Ge₄Se₃ in P-31m, trigonal | hybrid DFT (HSE06) | volume per atom: 27.5 Å^3/atom
delafossite copper indium oxide in R-3m, rhombohedral | hybrid DFT (HSE06) | volume per atom: 13.7 Å^3/atom; vs experiment: volume = 13.60 Å³/atom (diffraction)
LiPt₅Cu₂Zn₂H₂ in P4/mmm, tetragonal | DFT (PBEsol) | volume per atom: 11.6 Å^3/atom
Sr₅Ta₄O₁₅ (strontium tantalum oxide) in P-3m1, trigonal | hybrid DFT (HSE06) | volume per atom: 13.3 Å^3/atom
Rb₅Li₈Mg₆H₈F₁₇ in Amm2, orthorhombic | r²SCAN+rVV10 | volume per atom: 11.2 Å^3/atom
zinc-blende ruthenium carbide | DFT (PBEsol) | volume per atom: 11.4 Å^3/atom
BaCu2SiTe4 in I-42m | r²SCAN+rVV10 | volume per atom: 29.3 Å^3/atom
Sm₂Hg₂W₃O₁₂(SO₄) in P1, triclinic | r²SCAN+rVV10 | volume per atom: 15.4 Å^3/atom